Measurements on HfO2 (Pbca) find a volume of 11.04 Å³/atom (diffraction). DFT-PBE predicts that hafnium dioxide (HfO2) (space group Pbca, no. 61) has an atomic volume of 13 Å^3/atom.

SevenNet-0+D3(BJ) (machine-learned potential) predicts that CABB (Cs2AgBiBr6) (space group I4/mmm, no. 139) has an atomic volume of 36 Å^3/atom.

DFT-PBE gives PtPd3SiGe3 (space group Pm, no. 6) an atomic volume of 16 Å^3/atom.

PET-OMAD-S (machine-learned potential) predicts that FeSeS (space group Pmn21) (-1.2% biaxial strain in the (100) plane) has an atomic volume of 14 Å^3/atom.

GFN1-xTB (tight binding) predicts that SnGe9 (space group Imm2) has an atomic volume of 25 Å^3/atom.

PBEsol+D3 predicts that In2GaAlSb4 (space group Pmm2, no. 25) has an atomic volume of 32 Å^3/atom.

MACE-MPA-0 (machine-learned potential) gives Sc5Al3N8 (space group P2/m, no. 10) (Pm ordering, 54% unlike pairs) an atomic volume of 11 Å^3/atom.

PET-MAD-S 1.6 (machine-learned potential) predicts that ZrGeSiO6 (space group P2, no. 3) (at a pressure of 10 GPa) has an atomic volume of 16 Å^3/atom.

SevenNet-0 (machine-learned potential) predicts that SnSi4 (space group R3m, no. 160) (+1.2% biaxial strain parallel to (0001)) has an atomic volume of 23 Å^3/atom.

EAM (force field) predicts that TaWMo2 (space group P2/m, no. 10) has an atomic volume of 16 Å^3/atom.

MACE-MPA-0 (machine-learned potential) predicts that MoSn2 (space group P6222, no. 180) has an atomic volume of 20 Å^3/atom.

RPBE predicts that In4PAsSb2 (space group P3m1, no. 156) (-1.5% biaxial strain parallel to (0001)) has an atomic volume of 33 Å^3/atom.